- Hf1 Se2 Te2 Zr1 (Cm), freestanding sheet, 2 layers: DFT (LDA) (remark: doubtful) work function φ 5.2 eV
- Ga3 In1 Mg2 O8 (R-3m): SevenNet-l3i5 (machine-learned potential) Hill shear modulus 65.86 GPa, Young's modulus E in the Hill approximation 172.5 GPa, C11 249.3 GPa, C12 105.2 GPa, C13 91.25 GPa, C33 284.6 GPa
- zirconium, (0001) thin film, about 8 Å thick: DFT (r2SCAN) computed E_gap 0.0 eV
- CuInPI (I212121), neutral P vacancy, 32-atom cell, from the pure elements: DFT (PBEsol) E_form 1.2 eV
- beta-tin nitride (0001), 6.9 Å film: DFT (LDA) ionization potential (IP) 6.1 eV [lab value: Sn3N4 (Fd-3m): ionisation energy 5.9 eV (film)]
- Bi2 Se4 Zn1 (R-3m), freestanding sheet, 1 layer: PBEsol+D3 electron affinity 4.7 eV
- 3C-gallium phosphide, neutral gallium vacancy defect, 32-atom cell, Ga-rich: SevenNet-l3i5 (machine-learned potential) E_form 3.0 eV
- Ag1 Al1 (R-3m): DFT (PBE) (remark: doubtful) average vF 8.521 10⁵ m/s
- Cs2Os4O11N (P1), far pair: DFT (r2SCAN) d_min(N–N) 4.408 Å
- chalcopyrite copper indium diselenide (110) (I-42d), 4.1 Å film: DFT (PBE) ionization potential (IP) 5.3 eV [lab value: CuInSe2 (I-42d): ionisation energy 5.65 eV (single crystal, (011) face, photoelectron spectroscopy)]
- Co2 Ni1 Si6 (P-3m1), neutral silicon vacancy defect (next to 3 Co, 1 Ni and 6 Si), 36-atom cell: DFT (PBEsol) N(E) within ~0.4 eV of EF 0.298 states/eV per atom
- N2 Ti1 Zr1 (110) (P4/mmm), 8.8 Å film: DFT (PBEsol) specific surface energy 1.5 J/m²